Calculated properties

hexagonal Eu2NiBeSi2 (P-6m2) | DFT (r2SCAN) | cell volume per atom: 19.8 A^3/atom
rhombohedral GaAlO3 (R32) | DFT (r2SCAN) | calculated minimum direct band gap: 5.11 eV; vs expt.: GaAlO3 (alloy, R-3c): band gap 6.45 eV (film, XPS energy-loss onset)
orthorhombic PdCrO4 (Imma) | DFT (r2SCAN) | theoretical density: 5.05 g cm⁻³ | cohesive energy: 4.42 eV/atom
K3Nb3Si2O13 (P-62m) | r2SCAN+rVV10 | theoretical density: 3.96 g cm⁻³ | energy relative to the most stable decomposition products: 10 meV per atom | cohesive energy: 6.22 eV/atom
triclinic Ni(ClO2)(SeO4) (P-1) | r2SCAN+U | formation enthalpy: -0.58 eV/atom
rhombohedral CsPbAs (R3m) | r2SCAN+rVV10 | net spin moment: 0.00 μB/atom
Mo3B (Cmcm) | DFT (r2SCAN) | cell volume per atom: 13.0 A^3/atom
orthorhombic BaAgO2Cl (Fmmm) | r2SCAN+rVV10 | cell volume per atom: 19.5 A^3/atom
rock-salt chromium mononitride | DFT (r2SCAN) | calculated minimum direct band gap: 0.64 eV
rhombohedral NiAlF6 (R-3) | r2SCAN+U | largest site-resolved magnetic moment: 2.27 Bohr magnetons | saturation magnetic polarisation Js: 0.00 T | min(E_non-FM) − EFM: -2.6 meV per magnetic atom
Cs2K2OF2 (Cmmm) | DFT (r2SCAN) | calculated minimum direct band gap: 2.31 eV
orthorhombic Sr2OI2 (Ibam) | DFT (PBE) | net spin moment: 0.00 μB/atom